Computed values

compound, symmetry, case, experiment, theory, remark, result
chalcopyrite lithium gallium telluride, I-42d, -, -, PBEsol, -, C33 41.48 GPa; C44 18.40 GPa; Voigt-Reuss-Hill Poisson ratio ν_VRH 0.316; aggregate compressional wave velocity VP 3.133 km s⁻¹; isotropic aggregate VS 1.626 km s⁻¹; elastic-constant Debye temperature TD 175.6 K
AlB2N2P, P3m1, -, -, HSEsol, -, calculated Eg (direct) 2.403 eV
GaBP2, P3m1, -, -, PBEsol, without LO-TO splitting, top zone-centre optical mode 708 1/cm
minrecordite (CaZnC2O6), -, -, -, PBE0@PBE, -, calculated VBM–CBM gap 7.02 eV
rock-salt silver chloride, Fm-3m, -, "highest zone-centre phonon 119 cm⁻¹ (25 K, far-infrared reflection)", PBEsol, without LO-TO splitting, top zone-centre optical mode 117 1/cm
WRe, Pm-3m, -, -, PBEsol, -, e-ph coupling constant 1.462; electronic mean free path at room temperature 2.451 nm
B1 magnesium sulfide, -, [001] axis strained uniaxially by +2%, -, RPBE, -, calculated Eg (direct) 3.763 eV
AlN (aluminum nitride), -, ε_biax = -0.5% in the (0001) plane, "unstrained AlN (wurtzite, P63mc): band gap 6.2 eV (300 K, direct)", GW (G0W0@PBE), -, calculated VBM–CBM gap 5.88 eV
wurtzite beryllium oxide, -, external pressure of 10 GPa, "BeO (wurtzite, P63mc) at ambient pressure: band gap 10.6 eV", PBE, -, calculated VBM–CBM gap 8.11 eV
L12 trinickel silicide, -, -, "formation enthalpy -149 kJ/mol, or -0.386 eV/atom (298 K)", AM05, -, formation energy per atom -0.55 eV atom⁻¹
Mg3Sb2, P-3m1, -, -, HSE06@PBE, -, calculated Eg (direct) 1.744 eV
gamma-copper(I) chloride, -, -, electron mass 0.42 m_e (zinc blende), PBE, -, electron effective mass 0.20 m₀
BaSr3S4, Pm-3m, -, -, PBEsol, -, electron effective mass 0.41 m₀
BN, F-43m, at 10 GPa, "BN (zinc blende, F-43m) at ambient pressure: bulk modulus 400 GPa (300 K)", PBEsol, -, bulk modulus B 423 GPa
InGaAlP3, P3m1, -, -, RPBE, -, electron effective mass 0.14 m₀
Zr2CN, R3m, -, -, PBEsol, -, electrical resistivity at 300 K 21.5 μΩ cm
Zr2RuC, P6_3/mmc, -, -, r2SCAN, -, "near-Fermi-level density of states (DOS, window half-width ≈ 0.2 eV) 0.661 states/eV per atom; Hill-averaged shear modulus GH 80.70 GPa; aggregate Young's modulus Y (VRH) 211.1 GPa; C11 301.7 GPa; C12 94.43 GPa; C13 132.3 GPa"
LiF, Fm-3m, -, volume 8.17 Å³/atom (diffraction), PET-OMAD-S (machine-learned potential), -, cell volume per atom 8.0 A^3/atom
zinc-blende aluminum phosphide, F-43m, -, "band gap 2.43 eV (zincblende, 300 K, indirect)", HSE06@PBE, -, calculated VBM–CBM gap 2.30 eV
Ge3Si, P-4m2, "biaxially strained by +3% in the (001) plane, cell otherwise fixed", -, GFN1-xTB (tight binding), -, E(ε) − E(0) 19.81 meV per atom; ⟨σ∥⟩ (tension positive) 4.079 GPa
Ni3Sn2Te2, R-3m, -, -, r2SCAN, -, "near-Fermi-level density of states (DOS, window half-width ≈ 0.2 eV) 0.639 states/eV per atom"
In2PSb, R-3m, -, -, PBEsol, -, "near-Fermi-level density of states (DOS, window half-width ≈ 0.2 eV) 0.468 states/eV per atom; mean magnitude of the group velocity on the Fermi surface 8.102 10⁵ m/s; Hill-averaged shear modulus GH 22.24 GPa; aggregate Young's modulus Y (VRH) 60.00 GPa; C11 97.41 GPa; C12 50.71 GPa"
W2RuCu, I4/mmm, lattice parameters set to Ta2RuCu values, -, PBEsol, -, mean nearest-neighbour (NN) spacing 2.745 Å; avg. NN distance at the W site (12 neighbors) 2.767 Å
AlB2-type titanium diboride, -, -, "bulk modulus 250 GPa (single crystal, 300 K, rectangular parallelepiped resonance)", PBEsol, -, bulk modulus B 265 GPa